How well do first-principles methods describe Cs2P3 (Fmmm)?

Highest zone-center phonon (calculated without LO-TO splitting). Calculations give 545 cm⁻¹ with HSEsol and 524 cm⁻¹ with r2SCAN+rVV10. Measurements give 507 cm⁻¹ (Raman and IR spectra).

Volume. Calculations give 36.1 Å³/atom with AM05, 32.34 Å³/atom with PBEsol+D3(BJ), 36.63 Å³/atom with HSE06, 35.01 Å³/atom with r2SCAN+rVV10, 37.61 Å³/atom with PET-OMat-S (machine-learned potential), 34.68 Å³/atom with PBEsol, 34.77 Å³/atom with HSEsol, 36.66 Å³/atom with LAK, 34.12 Å³/atom with vdW-DF3-opt1, 37.28 Å³/atom with PBE and 36.33 Å³/atom with r2SCAN. In the lab it is 35.29 Å³/atom (diffraction).